First-principles data

According to r²SCAN+rVV10, fluorite CaF2 has a volume of 13.2 Å³/atom. In experiments on CaF2 (Fm-3m), the volume is 13.59 Å³/atom (298 K, diffraction).

According to r2SCAN meta-GGA, orthorhombic Cu17NiGe2 (Pmm2) has a volume of 11.7 Å³/atom.

At the r²SCAN+rVV10 level, orthorhombic IrMgAc3 (Pnma) shows a formation energy of -0.32 eV/atom.

According to r²SCAN+rVV10, orthorhombic Al2BeLi2Cs2As4 (Ibam) has a volume of 22.9 Å³/atom.

At the r2SCAN meta-GGA level, a (011) slab of orthorhombic AlZn3CuPt9Ni2 (Pmmm) (remark: on the NiPt5ZnAl side of (011), O next to Al, H to Pt) shows a barrier to splitting adsorbed H2O in r2SCAN of 0.51 eV and a transition-state energy for splitting H2O in r2SCAN of -0.11 eV.

At the r2SCAN meta-GGA level, triclinic RhNi7As7Se8S (P1) shows a shear modulus of 59 GPa and a Young's modulus of 147 GPa.

According to HSE06 hybrid DFT, tetragonal AgLiB2S4 (I-4) has a calculated least direct gap of 3.43 eV.

According to DD-r²SCANH with spin-orbit coupling, Tl2TiO5 (Pnma) has a calculated band gap of 2.18 eV.

At the r²SCAN+U+rVV10 level, rhombohedral Mn7As6O20H8 (R-3) shows a density of 3.54 g/cm³ and an energy above competing phases of 1 meV/atom.

At the r2SCAN meta-GGA level, tetragonal Pd2Ca2Sb (P4/mbm) shows a magnetic moment of 0.00 μB/atom.

According to HSE06 hybrid DFT, trigonal NiGeTeO6 (P312) has a calculated least direct gap of 4.63 eV, a density of 6.19 g/cm³ and an energy above competing phases of 14 meV/atom.

According to r2SCAN meta-GGA, hexagonal ZnAgAsO4 (P63) has a density of 5.27 g/cm³, an energy above competing phases of 18 meV/atom and a cohesive energy of 3.87 eV/atom.

At the r2SCAN meta-GGA level, orthorhombic In2Au11Ag7 (Pmm2) shows a bulk modulus of 125 GPa.

At the HSE06 hybrid DFT level, monoclinic Se48S7 (C2) shows a magnetic moment of 0.00 μB/atom.

At the r²SCAN+rVV10 level, orthorhombic VAgCs2Se4 (Fddd) shows a magnetic moment of 0.00 μB/atom.

According to r2SCAN meta-GGA, tetragonal Ga24Ru8Ba7 (P4/mmm) has a bulk modulus of 79 GPa.

According to r2SCAN meta-GGA, tetragonal In2Cu2Ba3O5Se2 (I4/mmm) has a formation energy of -1.90 eV/atom.

According to r²SCAN+rVV10, monoclinic Hg2H3F3O2 (P21) has a density of 7.00 g/cm³, an energy above competing phases of 20 meV/atom and a cohesive energy of 2.95 eV/atom.

At the r2SCAN meta-GGA level, the (201) surface of Mo2MnSi2 (P4/mbm) (slab: large) shows an adsorption energy of C by r2SCAN of 2.13 eV, an adsorption energy of O by r2SCAN of -0.82 eV and an adsorption energy of C less that of O by r2SCAN of 2.95 eV.

At the r2SCAN meta-GGA level, triclinic Hf6O14C (P-1) shows a density of 8.96 g/cm³, an energy above competing phases of 46 meV/atom and a cohesive energy of 7.48 eV/atom.

At the r2SCAN meta-GGA level, hexagonal Y7NaC4 (P-6m2) shows a formation energy of -0.33 eV/atom.

At the r2SCAN meta-GGA level, cubic Ga3Ir3Ge4 (Im-3m) shows a volume of 16.6 Å³/atom.

At the r²SCAN+rVV10 level, a (0001) slab of trigonal Cd3K2Te4 (P-3m1) shows a surface energy of 0.40 J/m2.

At the r2SCAN meta-GGA level, tetragonal AlSbSiO6 (P42nm) shows an electrons' distance to the next band at their edge of 1.11 eV, a holes' least distance to the next band, among the states near their edge of 0.50 eV, a hole mass in the lightest direction of 1.24 mₑ, a hole mass in the heaviest direction of 1.82 mₑ, a distance from the holes' edge to the other spin's of 0.00 eV and a holes' distance to the next band at their edge of 0.83 eV.

According to r2SCAN meta-GGA, trigonal Ta2SnO6 (P31m) has a magnetic moment of 0.00 μB/atom.

At the HSE06 hybrid DFT level, Sr4Bi2ScAlO12 (P-1) shows a calculated band gap of 3.09 eV.

According to r2SCAN meta-GGA, the (100) surface of Li2CaMo6Se8 (P1) (remark: perhaps lowered by a distortion) has a surface energy of 0.56 J/m2.

At the r2SCAN meta-GGA level, Rh3CuGa6 (P3m1) shows a density of 8.56 g/cm³, an energy above competing phases of 38 meV/atom, a cohesive energy of 4.21 eV/atom and a states at Fermi level of 0.36 per eV per atom.

According to r2SCAN meta-GGA, orthorhombic Al2BN3 (Cmc21) has a magnetic moment of 0.00 μB/atom.

At the r²SCAN+U level, trigonal Mn3Si2O25P6 (P-31c) shows a formation energy of -2.39 eV/atom.

At the r2SCAN meta-GGA level, orthorhombic Mg2CaAsP (Pnma) shows a magnetic moment of 0.00 μB/atom.

According to RPBE, a (0001) slab of rhombohedral Ti5C4O2 (R-3m) (remark: on (0001), next to O) has an energy of H2's fragments side by side in RPBE of 0.16 eV.